DFT results

Task: estimate the LDA result for Pb2SnS2Te in Immm (remark: without LO-TO splitting).
Answer: top optical phonon 196 cm⁻¹

Task: estimate the PBEsol result for Ge2ZrNbO6 in Pmm2.
Answer: volume 13 Å³ per atom

As measured, VO2 (P21/c) has a volume of 9.84 Å³/atom (diffraction).
Task: estimate the PBE result for VO2 (vanadium dioxide) in I4/mmm.
Answer: volume 24 Å³ per atom

Task: estimate the HSE06 result for ordered MoS1.5Te0.5 in P3m1 (+0.5% uniaxial deformation along [11-20]).
Answer: calculated band gap 0.5 eV

Q: What does PBE give for Cd2AlNbS6 in R3 ((11-20)-plane biaxial strain: +0.75%)?
A: The lattice constant a is 6.415 Å, the lattice constant c is 18.50 Å, the density is 4.083 g/cm³, the mean distance to the nearest neighbour is 2.414 Å, the shortest distance from Al to its first shell of neighbours is 2.395 Å and the longest distance from Al to its first shell of neighbours is 2.493 Å.

Task: estimate the SevenNet-0 (machine-learned potential) result for Ba2TiRuO6 in Fm-3m.
Answer: volume 13 Å³ per atom

Task: estimate the PBE result for PdNi2 in Immm (+1.5% uniaxial deformation along [001]) (remark: doubtful).
Answer: uniaxial stress, positive in tension 1.807 GPa

Task: estimate the PBEsol result for C54 titanium disilicide ((001) in-plane biaxial strain of +3%, no out-of-plane cell relaxation).
Answer: density of states within about 0.2 eV of the Fermi level 0.370 states/eV per atom, energy relative to the unstrained cell 24.83 meV/atom and mean in-plane stress, positive in tension 9.093 GPa

Experiment gives VC (Fm-3m) at ambient pressure a volume of 9.14 Å³/atom (diffraction).
Q: What does MACE-MPA-0 (machine-learned potential) give for rock-salt vanadium carbide in Fm-3m (P = 3 GPa)?
A: The volume is 9 Å³ per atom.

Q: What does r2SCAN+rVV10 give for ordered AlTa0.5Nb0.5O4 in Cm?
A: The calculated smallest direct gap is 4.374 eV.

Q: What does PBEsol give for ordered Hf0.25Zr0.75O2 in Pmm2 ((100)-plane biaxial strain: -1%)?
A: The lattice constant a is 3.607 Å, the lattice constant b is 7.084 Å, the lattice constant c is 5.112 Å, the density is 7.375 g/cm³, the mean distance to the nearest neighbour is 2.070 Å and the shortest distance from Zr to its first shell of neighbours is 2.066 Å.

Q: What does PET-OMat-S (machine-learned potential) give for Zr3Ag3Zn2 in Pmm2 (remark: without LO-TO splitting)?
A: The top optical phonon is 199 cm⁻¹.

Q: What does PBEsol give for a sheet of CdSe?
A: The lowest optical phonon at the zone centre (negative if imaginary) is 50.42 cm⁻¹.

Task: estimate the LDA result for YAlO3 (yttrium orthoaluminate) in R32 (uniaxially strained by -3% along [0001], zero transverse strain) (remark: doubtful).
Answer: hole mass (harmonic mean over directions) 1.700 m_e

Q: What does r²SCAN give for ordered InP0.875As0.125 in R3 (-3.6% uniaxial deformation along [0001])?
A: The volume is 23 Å³ per atom.

Task: estimate the PBEsol result for MnCoS2 in R-3m (-2% uniaxial strain along [0001]).
Answer: mean transverse strain 0.617 %

Task: estimate the PBE result for V3MoO6 in R3 (+2.4% uniaxial strain along [0001]) (remark: doubtful).
Answer: density of states within about 0.2 eV of the Fermi level 0.323 states/eV per atom, spin polarisation near the Fermi level 60.26 %, largest spin moment on one atom 1.296 μB, energy relative to the unstrained cell 3.645 meV/atom and uniaxial stress, positive in tension 5.309 GPa

Q: What does PBE give for YPbPSe in P4/mmm?
A: The elastic constant C33 is 148.3 GPa, the elastic constant C44 is 23.31 GPa, the Poisson's ratio (Hill average) is 0.253, the longitudinal speed of sound in a polycrystal is 4.263 km/s, the transverse speed of sound in a polycrystal is 2.451 km/s and the elastic Debye temperature is 273.2 K.

Q: What does LDA give for In2Al3P4As in R3m?
A: The hole mass (harmonic mean over directions) is 0.254 m_e.

Task: estimate the revTPSS result for NbW2Mo3C6 in P3m1 (+4.5% uniaxial strain along [11-20], other dimensions held).
Answer: density of states within about 0.4 eV of the Fermi level 0.301 states/eV per atom

Experimentally, Zn2SnO4 (Fd-3m) has a bulk modulus of 150 GPa (inverse cubic spinel, 300 K, high-pressure synchrotron powder XRD).
Q: What does r²SCAN give for normal spinel Zn2SnO4 in Fd-3m?
A: The bulk modulus is 174 GPa.

Q: What does MACE-MPA-0 (machine-learned potential) give for B3AlN2P2 in P3m1?
A: The shear modulus (Hill average) is 84.36 GPa, the Young's modulus (Hill average) is 218.1 GPa, the elastic constant C11 is 283.4 GPa, the elastic constant C12 is 151.4 GPa, the elastic constant C13 is 84.47 GPa and the elastic constant C33 is 372.2 GPa.

Q: What does HSE06@PBE give for cubic KPbCl3?
A: The calculated band gap is 2.8 eV.

Q: What does LAK give for IrCoGeSi in P21 (+0.75% uniaxial deformation along [100]) (remark: doubtful)?
A: The density of states within about 0.2 eV of the Fermi level is 0.212 states/eV per atom.

Q: What does PBE give for Mg2Cd2Zn3O7 in R3m (-1.2% biaxial strain in the (0001) plane)?
A: The lattice constant a is 3.308 Å, the lattice constant c is 59.19 Å, the density is 5.164 g/cm³, the mean distance to the nearest neighbour is 2.011 Å, the shortest distance from Zn to its first shell of neighbours is 1.964 Å and the longest distance from Zn to its first shell of neighbours is 2.030 Å.

Task: estimate the PET-MAD-S 1.6 (machine-learned potential) result for ordered Sc0.875In0.125N in C2/m ((010)-plane biaxial strain: +1%).
Answer: energy relative to the unstrained cell 3.166 meV/atom and mean in-plane stress, positive in tension 4.320 GPa

Q: What does MS2 give for ZrAl3-type Pd3Tl in I4/mmm ((110)-plane biaxial strain: +0.5%) (remark: doubtful)?
A: The density of states within about 0.2 eV of the Fermi level is 0.376 states/eV per atom.

In the lab, CrO2 (P42/mnm) shows a volume of 9.50 Å³/atom (diffraction).
Task: estimate the SevenNet-0 (machine-learned potential) result for rutile chromium dioxide.
Answer: volume 10 Å³ per atom

Task: estimate the vdW-DF2 result for AlInN2 in Cm (+1.5% biaxial strain in the (001) plane, other dimensions held).
Answer: mean electron mass 0.18 electron masses

Q: What does PET-OMat-S (machine-learned potential) give for Sc2YN3 in P-3m1 ((0001)-plane biaxial strain: +1%)?
A: The volume is 13 Å³ per atom.

Q: What does PBE give for a sheet of MoO3?
A: The electron affinity is 6.6 eV.

Task: estimate the PBE+D3(BJ) result for demicheleite-(Cl) (bismuth sulfochloride) ((001)-plane biaxial strain: +1.5%).
Answer: lowest optical phonon at the zone centre (negative if imaginary) 22.54 cm⁻¹, mean electronic relative permittivity 7.594 and long-wavelength refractive index (mean over directions) 2.756